Calculated properties

Formula; Space group; System; experiment; Functional; Remark; Result
GeSi6; R3m, no. 160; (0001) biaxial strain, ε = +1%; -; GGA-PBEsol; -; cell volume per atom 20.7 Å^3/atom
Eu2Zn5In; Cmcm; -; -; PBE+U; -; largest single-site spin moment (m_max) 6.760 μ_B
GaN3ScY; Cm, no. 8; -; -; PET-OMAD-S (machine-learned potential); -; E_f -1.31 eV/atom
CaF4Mn; I4/mcm, no. 140; (001) biaxial strain, ε = -2.4%; -; GGA-PBE; -; magnetic moment 0.83 μ_B/atom
ilmenite-type MnSnO3; R-3; +3% biaxial strain in the (0001) plane; -; LDA+U; -; largest single-site spin moment (m_max) 4.614 μ_B
Mg3Cd3SeTe5; P3m1; +4.5% shear strain between [11-20] and [1-100]; -; HSE06@PBE; -; computed E_gap 1.74 eV
Al2Ni5Pt; R-3m, no. 166; -; -; GGA-PBE; -; cell volume per atom 12.1 Å^3/atom
CoFeMnNi9; P4mm, no. 99; -; -; PET-OMat-S (machine-learned potential); without LO-TO splitting; highest optical phonon frequency at Γ 283 cm⁻¹
AlLaLuO6Sc; R3, no. 146; -; -; MACE-MPA-0 (machine-learned potential); -; frequency of the lowest Γ-point optical mode (negative values denote imaginary frequencies) 93.89 cm⁻¹
NbO6ScSr2; Amm2, no. 38; -; -; GGA-PBEsol; -; "lattice parameter along the a axis 8.059 Å; lattice constant b 5.714 Å; c-axis lattice parameter 5.743 Å; density 5.138 g/cm3; average nearest-neighbor distance ⟨dNN⟩ 2.090 Å"
ordered Ge0.25Si0.75O2; C2, no. 5; (001) biaxial strain, ε = -2.4%; -; r²SCAN; -; d_max from O to its first coordination shell 1.739 Å
AlO12Pb4RuTa2; I4/mmm, no. 139; -; -; GGA-PBEsol; -; magnetic moment 0.05 μ_B/atom
Cu3In2O6Sc; C2/m, no. 12; uniaxial [100] strain of -1.5%; -; GGA-PBE; -; "d_max from Cu to its first coordination shell 1.844 Å; average Poisson strain 0.638 %"
Cr6IrN2Ru; P4/mmm, no. 123; -; -; r2SCAN+rVV10; -; electronic density of states near the Fermi level (within about 0.2 eV) 1.212 states/eV per atom
InGa3AlPAs4; Cm; -; -; LDA; doubtful: it includes the strain energy of another functional's geometry; E_f -0.33 eV/atom
B1 yttrium monotelluride; -; -; a = 6.114 Å (diffraction); GGA-PBEsol; -; "density 6.426 g/cm3; average nearest-neighbor distance ⟨dNN⟩ 3.036 Å; lattice parameter along the a axis 6.071 Å; mean distance d_avg of the 6 nearest atoms from the Te site 3.036 Å"
ordered Sc0.5Ga0.5N; R-3m, no. 166; in the ScInN2 lattice; -; GGA-PBE; -; frequency of the lowest Γ-point optical mode (negative values denote imaginary frequencies) -241.1 cm⁻¹
Al3As2Sb; P3m1, no. 156; -; -; GGA-PBE; -; compression modulus 60 GPa
TaW6; Fmmm; +2% biaxial strain in the (010) plane; -; GGA-PBE; -; "d_max from Ta to its first coordination shell 2.878 Å; perpendicular strain ε⊥ along the (010) normal -1.725 %"
B3NiPd2; Cmcm, no. 63; uniaxial [010] strain of +3%; -; GGA-PBEsol; -; "d_max from B to its first coordination shell 1.813 Å; average Poisson strain -1.138 %"
GeO6Si2; C222, no. 21; uniaxial [001] strain of +3%; -; rigid-ion Morse (force field); -; cell volume per atom 15.0 Å^3/atom
caesium lead iodide; Pm-3m, no. 221; in the CsPbBr3 lattice; unstrained CsPbI3 (Pnma): bulk modulus 14 GPa (powder, synchrotron XRD in a diamond anvil cell); PET-OMAD-S (machine-learned potential); -; compression modulus 38 GPa
AgF3Li2; Immm, no. 71; P = 4.5 GPa; -; PBE+D4; -; cell volume per atom 10.5 Å^3/atom
HfSSe; -; sheet; -; LDA; -; mean 2D Young's modulus 77.51 N/m